Relaxed structures from a DFT study of interstitial P in Ge (Fd-3m)

They can include metastable forms, forms that only their symmetry keeps from distorting, and reference structures, such as a clean host or a free molecule. Many lattices were held, and may come from another functional.

A supercell with the defect (64 Ge and 1 P atoms, charge -1), relaxed in r2SCAN:
65
Lattice="0 0 11.3609 0 -11.3609 0 11.3609 0 0" pbc="T T T"
Ge 8.878 -7.46 0.362
P 9.936 -9.411 0.518
Ge 6.386 -10.599 0.682
Ge 3.556 -7.802 0.698
Ge 6.388 -4.967 0.698
Ge 0.697 -4.937 0.696
Ge 3.629 -2.205 0.679
Ge 9.24 -2.112 0.7
Ge 0.902 -10.819 0.781
Ge 4.953 -9.234 2.131
Ge 2.131 -6.37 2.096
Ge 5.014 -3.566 2.12
Ge 10.647 -3.534 2.134
Ge 7.864 -0.627 2.095
Ge 7.751 -6.355 2.17
Ge 2.273 -0.866 2.163
Ge 10.991 -9.571 2.47
Ge 3.56 -4.968 3.528
Ge 9.229 -4.962 3.547
Ge 6.42 -2.084 3.495
Ge 3.557 -10.668 3.561
Ge 0.757 -7.764 3.578
Ge 6.377 -7.836 3.565
Ge 0.727 -2.16 3.578
Ge 9.262 -10.723 3.687
Ge 7.796 -3.53 4.937
Ge 2.12 -9.235 4.967
Ge 7.812 -9.237 4.996
Ge 4.947 -6.404 4.966
Ge 10.64 -6.386 4.97
Ge 2.141 -3.584 4.985
Ge 10.664 -0.782 5.047
Ge 4.987 -0.721 4.96
Ge 6.368 -4.948 6.35
Ge 6.379 -10.664 6.39
Ge 0.704 -10.65 6.407
Ge 3.494 -7.813 6.367
Ge 9.223 -7.799 6.398
Ge 0.713 -4.996 6.403
Ge 9.213 -2.162 6.396
Ge 3.549 -2.126 6.384
Ge 4.88 -9.253 7.728
Ge 10.63 -9.233 7.821
Ge 2.088 -6.438 7.849
Ge 7.783 -6.354 7.772
Ge 4.96 -3.548 7.807
Ge 10.656 -3.535 7.768
Ge 2.126 -0.715 7.817
Ge 7.822 -0.708 7.804
Ge 6.238 -7.77 9.068
Ge 9.206 -4.885 9.15
Ge 3.532 -10.645 9.234
Ge 3.523 -4.973 9.212
Ge 0.687 -2.129 9.223
Ge 6.383 -2.116 9.218
Ge 9.205 -10.62 9.253
Ge 0.644 -7.838 9.307
Ge 7.607 -9.152 10.478
Ge 4.951 -6.373 10.625
Ge 10.606 -6.245 10.57
Ge 2.13 -3.543 10.63
Ge 7.805 -3.526 10.645
Ge 4.976 -0.698 10.647
Ge 2.121 -9.252 10.695
Ge 10.665 -0.681 10.672

A supercell with the defect (216 Ge and 1 P atoms, charge -1), relaxed in r2SCAN:
217
Lattice="0 0 17.0413 0 -17.0413 0 17.0413 0 0" pbc="T T T"
Ge 14.537 -13.113 0.364
P 15.594 -15.051 0.571
Ge 6.396 -16.337 0.712
Ge 12.077 -16.281 0.691
Ge 3.565 -13.495 0.712
Ge 9.228 -13.485 0.699
Ge 0.696 -10.629 0.704
Ge 6.391 -10.646 0.708
Ge 12.017 -10.6 0.7
Ge 3.552 -7.807 0.706
Ge 9.221 -7.796 0.697
Ge 14.905 -7.803 0.702
Ge 0.716 -4.969 0.714
Ge 6.431 -5.005 0.703
Ge 12.075 -4.957 0.706
Ge 3.654 -2.238 0.708
Ge 9.241 -2.125 0.704
Ge 14.933 -2.119 0.713
Ge 0.921 -16.507 0.798
Ge 4.975 -14.92 2.14
Ge 10.638 -14.908 2.129
Ge 2.134 -12.06 2.109
Ge 7.809 -12.069 2.127
Ge 4.972 -9.224 2.13
Ge 10.618 -9.199 2.123
Ge 16.325 -9.216 2.133
Ge 2.132 -6.392 2.134
Ge 7.832 -6.395 2.135
Ge 13.491 -6.38 2.129
Ge 5.039 -3.62 2.143
Ge 10.671 -3.526 2.134
Ge 16.339 -3.547 2.142
Ge 7.818 -0.712 2.134
Ge 13.557 -0.631 2.108
Ge 13.396 -11.99 2.16
Ge 2.294 -0.879 2.177
Ge 16.705 -15.252 2.492
Ge 9.236 -10.655 3.545
Ge 3.548 -10.648 3.542
Ge 14.913 -10.647 3.549
Ge 6.402 -7.813 3.547
Ge 12.071 -7.808 3.541
Ge 9.249 -4.96 3.543
Ge 12.114 -2.083 3.518
Ge 3.581 -16.358 3.571
Ge 9.234 -16.332 3.557
Ge 0.8 -13.461 3.618
Ge 6.395 -13.494 3.552
Ge 12.071 -13.511 3.556
Ge 0.71 -7.807 3.556
Ge 3.567 -4.992 3.559
Ge 14.916 -4.967 3.555
Ge 0.741 -2.17 3.582
Ge 6.408 -2.142 3.555
Ge 14.974 -16.424 3.698
Ge 2.175 -14.923 5.013
Ge 7.812 -14.912 4.977
Ge 13.511 -14.917 4.984
Ge 4.964 -12.075 4.968
Ge 10.655 -12.077 4.973
Ge 16.331 -12.072 4.974
Ge 2.128 -9.233 4.973
Ge 7.811 -9.238 4.968
Ge 13.491 -9.226 4.969
Ge 4.981 -6.405 4.98
Ge 10.654 -6.388 4.966
Ge 16.331 -6.387 4.979
Ge 2.148 -3.582 4.996
Ge 7.826 -3.554 4.976
Ge 13.489 -3.536 4.963
Ge 4.995 -0.721 4.991
Ge 10.666 -0.711 4.965
Ge 16.358 -0.809 5.077
Ge 0.728 -16.346 6.413
Ge 6.405 -16.337 6.405
Ge 12.077 -16.333 6.393
Ge 3.578 -13.504 6.416
Ge 9.231 -13.492 6.394
Ge 14.919 -13.492 6.401
Ge 0.711 -10.653 6.394
Ge 6.386 -10.656 6.383
Ge 12.074 -10.651 6.387
Ge 3.555 -7.822 6.396
Ge 9.23 -7.81 6.379
Ge 14.911 -7.81 6.391
Ge 0.72 -4.99 6.412
Ge 6.398 -4.973 6.392
Ge 12.074 -4.964 6.377
Ge 14.917 -2.196 6.449
Ge 3.561 -2.138 6.401
Ge 9.246 -2.131 6.388
Ge 4.976 -14.92 7.824
Ge 10.651 -14.913 7.813
Ge 16.338 -14.917 7.821
Ge 2.13 -12.079 7.813
Ge 7.799 -12.073 7.807
Ge 13.494 -12.065 7.814
Ge 4.97 -9.24 7.816
Ge 10.645 -9.226 7.8
Ge 16.331 -9.229 7.812
Ge 2.138 -6.406 7.826
Ge 7.813 -6.393 7.811
Ge 13.489 -6.381 7.802
Ge 4.978 -3.555 7.819
Ge 10.658 -3.551 7.81
Ge 2.144 -0.716 7.832
Ge 7.823 -0.716 7.814
Ge 13.498 -0.716 7.817
Ge 16.342 -3.583 7.852
Ge 3.555 -16.333 9.249
Ge 9.229 -16.332 9.23
Ge 14.913 -16.334 9.239
Ge 0.711 -13.493 9.24
Ge 6.369 -13.489 9.223
Ge 12.07 -13.488 9.227
Ge 3.546 -10.657 9.233
Ge 9.22 -10.644 9.214
Ge 14.912 -10.644 9.232
Ge 0.71 -7.82 9.239
Ge 6.388 -7.811 9.228
Ge 12.063 -7.798 9.212
Ge 3.552 -4.972 9.237
Ge 9.232 -4.968 9.227
Ge 14.909 -4.982 9.239
Ge 0.713 -2.132 9.247
Ge 6.396 -2.129 9.235
Ge 12.072 -2.131 9.232
Ge 7.769 -14.915 10.618
Ge 10.633 -12.062 10.63
Ge 7.803 -9.23 10.649
Ge 13.48 -9.209 10.63
Ge 10.648 -6.384 10.65
Ge 16.333 -6.378 10.642
Ge 10.647 -0.711 10.646
Ge 2.125 -14.913 10.668
Ge 13.484 -14.908 10.653
Ge 4.952 -12.077 10.662
Ge 16.327 -12.065 10.656
Ge 2.125 -9.244 10.659
Ge 4.968 -6.393 10.655
Ge 2.134 -3.548 10.663
Ge 7.811 -3.55 10.653
Ge 13.493 -3.55 10.653
Ge 4.972 -0.714 10.663
Ge 16.33 -0.708 10.667
Ge 9.164 -13.48 12.002
Ge 12.053 -10.628 12.037
Ge 14.9 -7.773 12.034
Ge 0.703 -16.326 12.093
Ge 6.385 -16.331 12.076
Ge 12.059 -16.334 12.062
Ge 3.529 -13.488 12.095
Ge 14.903 -13.483 12.071
Ge 0.71 -10.66 12.086
Ge 6.375 -10.648 12.066
Ge 3.543 -7.814 12.068
Ge 9.223 -7.805 12.064
Ge 0.709 -4.968 12.072
Ge 6.387 -4.969 12.07
Ge 12.066 -4.961 12.071
Ge 3.549 -2.126 12.083
Ge 9.231 -2.128 12.069
Ge 14.904 -2.13 12.077
Ge 10.546 -14.911 13.387
Ge 16.323 -9.169 13.428
Ge 4.958 -14.915 13.5
Ge 16.309 -14.905 13.507
Ge 2.087 -12.101 13.543
Ge 7.793 -12.066 13.48
Ge 13.462 -12.038 13.451
Ge 4.955 -9.233 13.491
Ge 10.641 -9.22 13.484
Ge 2.128 -6.389 13.49
Ge 7.804 -6.386 13.491
Ge 13.487 -6.375 13.489
Ge 4.968 -3.55 13.497
Ge 10.651 -3.538 13.495
Ge 16.336 -3.543 13.495
Ge 2.124 -0.713 13.51
Ge 7.806 -0.712 13.491
Ge 13.497 -0.688 13.495
Ge 11.916 -13.45 14.743
Ge 14.886 -10.55 14.809
Ge 3.543 -16.331 14.932
Ge 9.222 -16.328 14.899
Ge 14.894 -16.292 14.947
Ge 6.383 -13.489 14.908
Ge 3.536 -10.658 14.91
Ge 9.207 -10.635 14.898
Ge 0.703 -7.805 14.903
Ge 6.378 -7.81 14.902
Ge 12.058 -7.793 14.903
Ge 3.552 -4.978 14.909
Ge 9.229 -4.963 14.904
Ge 14.91 -4.958 14.911
Ge 0.701 -2.128 14.933
Ge 6.395 -2.134 14.91
Ge 12.074 -2.114 14.906
Ge 0.647 -13.516 14.993
Ge 13.287 -14.828 16.166
Ge 16.28 -11.915 16.242
Ge 7.805 -14.909 16.327
Ge 4.968 -12.063 16.333
Ge 10.624 -12.051 16.307
Ge 2.128 -9.222 16.33
Ge 7.796 -9.217 16.326
Ge 13.474 -9.209 16.319
Ge 4.974 -6.389 16.332
Ge 10.646 -6.373 16.33
Ge 16.33 -6.38 16.331
Ge 2.141 -3.559 16.331
Ge 7.817 -3.547 16.334
Ge 13.496 -3.529 16.337
Ge 4.978 -0.722 16.338
Ge 10.655 -0.69 16.336
Ge 2.124 -14.932 16.388
Ge 16.352 -0.674 16.375

A supercell with the defect (64 Ge and 1 P atoms, charge -1), relaxed in HSE06 with r2SCAN's correction to the forces for the k-mesh:
65
Lattice="0 0 11.3504 0 -11.3504 0 11.3504 0 0" pbc="T T T"
Ge 8.873 -7.464 0.378
P 9.934 -9.408 0.526
Ge 6.389 -10.584 0.689
Ge 3.557 -7.793 0.708
Ge 6.391 -4.963 0.707
Ge 0.7 -4.933 0.705
Ge 3.633 -2.203 0.69
Ge 9.238 -2.108 0.71
Ge 0.916 -10.813 0.8
Ge 4.953 -9.223 2.14
Ge 2.136 -6.355 2.107
Ge 5.02 -3.559 2.129
Ge 10.641 -3.528 2.144
Ge 7.868 -0.615 2.101
Ge 7.747 -6.348 2.18
Ge 2.28 -0.868 2.178
Ge 10.995 -9.555 2.474
Ge 3.567 -4.958 3.536
Ge 6.426 -2.075 3.498
Ge 3.561 -10.656 3.568
Ge 0.768 -7.751 3.586
Ge 6.376 -7.828 3.573
Ge 9.226 -4.956 3.554
Ge 0.731 -2.158 3.587
Ge 9.267 -10.706 3.688
Ge 7.793 -3.521 4.943
Ge 2.122 -9.224 4.973
Ge 7.811 -9.225 5.002
Ge 4.947 -6.394 4.974
Ge 10.635 -6.377 4.978
Ge 2.142 -3.578 4.995
Ge 4.988 -0.718 4.966
Ge 10.658 -0.777 5.053
Ge 6.381 -10.653 6.393
Ge 0.709 -10.639 6.411
Ge 3.494 -7.802 6.373
Ge 9.22 -7.79 6.403
Ge 0.716 -4.99 6.41
Ge 6.369 -4.94 6.354
Ge 9.209 -2.157 6.403
Ge 3.552 -2.122 6.389
Ge 4.881 -9.242 7.729
Ge 10.624 -9.221 7.826
Ge 7.782 -6.343 7.777
Ge 4.96 -3.541 7.812
Ge 10.652 -3.526 7.776
Ge 2.129 -0.71 7.822
Ge 7.82 -0.702 7.812
Ge 2.087 -6.43 7.859
Ge 6.233 -7.756 9.064
Ge 3.535 -10.632 9.237
Ge 3.523 -4.964 9.216
Ge 9.205 -4.879 9.155
Ge 0.69 -2.119 9.229
Ge 6.383 -2.111 9.221
Ge 9.202 -10.604 9.259
Ge 0.645 -7.833 9.313
Ge 7.599 -9.133 10.473
Ge 4.95 -6.363 10.628
Ge 10.596 -6.243 10.576
Ge 2.129 -3.534 10.633
Ge 7.803 -3.519 10.647
Ge 2.121 -9.241 10.7
Ge 4.976 -0.692 10.651
Ge 10.658 -0.669 10.681

A supercell with the defect (64 Ge and 1 P atoms, charge -1), relaxed in PBEsol with r2SCAN's correction to the forces for the k-mesh:
65
Lattice="0 0 11.4023 0 -11.4023 0 11.4023 0 0" pbc="T T T"
P 10.061 -9.46 0.403
Ge 8.987 -7.459 0.421
Ge 6.408 -10.639 0.715
Ge 3.594 -7.83 0.705
Ge 6.429 -5.001 0.706
Ge 0.709 -4.934 0.708
Ge 3.643 -2.195 0.684
Ge 9.289 -2.132 0.709
Ge 0.904 -10.842 0.785
Ge 2.137 -6.397 2.098
Ge 5.032 -3.578 2.132
Ge 7.884 -0.653 2.106
Ge 4.967 -9.262 2.166
Ge 7.784 -6.383 2.226
Ge 10.686 -3.542 2.166
Ge 2.273 -0.853 2.204
Ge 10.955 -9.588 2.48
Ge 3.567 -4.986 3.536
Ge 6.439 -2.096 3.514
Ge 3.565 -10.695 3.598
Ge 6.399 -7.873 3.609
Ge 0.757 -7.799 3.586
Ge 9.273 -4.973 3.586
Ge 0.726 -2.163 3.616
Ge 9.26 -10.774 3.709
Ge 2.118 -9.254 5.008
Ge 7.837 -9.272 5.048
Ge 4.958 -6.413 4.992
Ge 10.688 -6.405 5.003
Ge 2.156 -3.595 5.017
Ge 7.819 -3.531 4.969
Ge 5.003 -0.719 4.989
Ge 10.701 -0.763 5.076
Ge 0.71 -10.681 6.447
Ge 6.399 -10.711 6.432
Ge 3.518 -7.831 6.405
Ge 9.276 -7.83 6.428
Ge 0.734 -5.023 6.436
Ge 6.397 -4.966 6.377
Ge 9.248 -2.16 6.424
Ge 3.573 -2.136 6.415
Ge 4.915 -9.275 7.784
Ge 7.822 -6.374 7.805
Ge 4.984 -3.562 7.845
Ge 10.707 -3.537 7.79
Ge 7.842 -0.712 7.847
Ge 10.665 -9.264 7.87
Ge 2.094 -6.466 7.905
Ge 2.139 -0.716 7.854
Ge 6.307 -7.798 9.13
Ge 9.239 -4.883 9.17
Ge 3.552 -10.68 9.271
Ge 9.235 -10.67 9.295
Ge 3.548 -4.997 9.251
Ge 0.7 -2.14 9.258
Ge 6.41 -2.131 9.265
Ge 0.646 -7.875 9.366
Ge 7.672 -9.186 10.585
Ge 10.663 -6.225 10.594
Ge 4.983 -6.392 10.676
Ge 2.15 -3.547 10.673
Ge 7.838 -3.539 10.7
Ge 5.002 -0.687 10.691
Ge 10.704 -0.692 10.722
Ge 2.149 -9.276 10.751

A supercell with the defect (64 Ge and 1 P atoms, charge -1), relaxed in PBEsol with r2SCAN's correction to the forces for the k-mesh:
65
Lattice="0 0 11.4023 0 -11.4023 0 11.4023 0 0" pbc="T T T"
Ge 8.953 -7.486 0.398
P 9.977 -9.5 0.477
Ge 6.411 -10.632 0.699
Ge 3.584 -7.825 0.709
Ge 6.431 -4.99 0.713
Ge 0.71 -4.941 0.707
Ge 3.647 -2.207 0.689
Ge 9.286 -2.122 0.709
Ge 0.907 -10.837 0.795
Ge 2.15 -6.379 2.107
Ge 5.042 -3.575 2.139
Ge 7.904 -0.622 2.102
Ge 4.968 -9.266 2.154
Ge 7.786 -6.382 2.208
Ge 10.686 -3.544 2.156
Ge 2.275 -0.863 2.191
Ge 11.001 -9.577 2.493
Ge 6.453 -2.078 3.507
Ge 3.57 -10.702 3.588
Ge 6.401 -7.872 3.597
Ge 0.765 -7.77 3.593
Ge 3.584 -4.98 3.551
Ge 9.27 -4.972 3.579
Ge 0.73 -2.168 3.607
Ge 9.291 -10.765 3.716
Ge 2.12 -9.263 4.989
Ge 7.842 -9.269 5.038
Ge 4.967 -6.424 4.999
Ge 10.684 -6.397 5.007
Ge 2.154 -3.595 5.017
Ge 7.818 -3.531 4.962
Ge 5.006 -0.721 4.986
Ge 10.705 -0.781 5.081
Ge 0.712 -10.684 6.439
Ge 6.405 -10.709 6.427
Ge 3.51 -7.84 6.4
Ge 9.268 -7.823 6.431
Ge 0.733 -5.017 6.444
Ge 6.398 -4.962 6.38
Ge 9.248 -2.173 6.432
Ge 3.57 -2.134 6.415
Ge 4.905 -9.286 7.772
Ge 7.822 -6.368 7.811
Ge 4.982 -3.56 7.845
Ge 10.706 -3.544 7.806
Ge 7.853 -0.71 7.848
Ge 10.668 -9.266 7.857
Ge 2.099 -6.468 7.901
Ge 2.14 -0.714 7.853
Ge 6.276 -7.788 9.112
Ge 9.249 -4.898 9.194
Ge 3.55 -10.684 9.279
Ge 9.245 -10.657 9.297
Ge 3.546 -4.993 9.254
Ge 0.699 -2.131 9.266
Ge 6.412 -2.126 9.261
Ge 0.648 -7.877 9.354
Ge 7.645 -9.18 10.544
Ge 10.663 -6.259 10.616
Ge 2.14 -9.276 10.749
Ge 4.982 -6.387 10.679
Ge 2.146 -3.548 10.672
Ge 7.84 -3.536 10.697
Ge 5.001 -0.696 10.697
Ge 10.709 -0.678 10.724
